At the r²SCAN+U+rVV10 level, Cs2WOCl5 [I4mm] shows a volume of 29 Å³/atom.

According to r²SCAN+rVV10, Tl2FrCl3 [I4/mmm] has a volume of 36 Å³/atom.

At the r²SCAN+rVV10 level, AmI5 [Cm] shows a volume of 43 Å³/atom.

According to r²SCAN+U, RbBe2VF8 [R-3] has a volume of 14 Å³/atom.

According to r2SCAN, Ga4Pd3IrY2 [P-4m2] has a volume of 18 Å³/atom.

According to r²SCAN+rVV10, TbOAt [P4/nmm] has a volume of 25 Å³/atom.

In experiments on EuTiO3 (Pm-3m), the volume is 11.91 Å³/atom (diffraction). At the r2SCAN level, ETO [I4/mcm] shows a volume of 12 Å³/atom.

According to r²SCAN+rVV10, Ba3Ag2Sb4 [C2/m] has a volume of 33 Å³/atom.